{"compound": "monoclinic Cd2InVO6", "space_group": "C2/m", "method": "mBJ", "calculated energy gap [eV]": 2.24}
{"compound": "rutile GeO2", "space_group": "P42/mnm", "system": "-3% uniaxial strain along [001]", "method": "GLLB-SC", "calculated energy gap [eV]": 3.61, "expt.": "unstrained GeO2 (rutile, P42/mnm): band gap 4.68 eV (10 K, optical absorption)"}
{"compound": "monoclinic Al4B3P7", "space_group": "Cm", "system": "+1% biaxial strain in the (001) plane, other dimensions held", "method": "HSE06@PBE", "calculated energy gap [eV]": 1.65}
{"compound": "trigonal WMo3S3Se5", "space_group": "P3m1", "method": "HSE06@PBE", "calculated energy gap [eV]": 0.78}
{"compound": "tetragonal LaNbO4", "space_group": "P-4m2", "method": "RPBE", "calculated energy gap [eV]": 1.38, "expt.": "LaNbO4 (monoclinic fergusonite, C2/c): band gap 4.35 eV (powder, UV-vis diffuse reflectance)"}
{"compound": "NaLiTaNbO6", "space_group": "R3", "system": "+1.5% biaxial strain in the (11-20) plane", "method": "HSE06@PBE", "calculated energy gap [eV]": 5.00}
{"compound": "Mg2CdCaSe4", "space_group": "Cm", "method": "HSE06@PBE", "calculated energy gap [eV]": 2.79}
{"compound": "monoclinic Pt2PdNiSi4", "space_group": "Pm", "system": "at 16 GPa", "method": "DFT-PBE", "calculated energy gap [eV]": 0.00}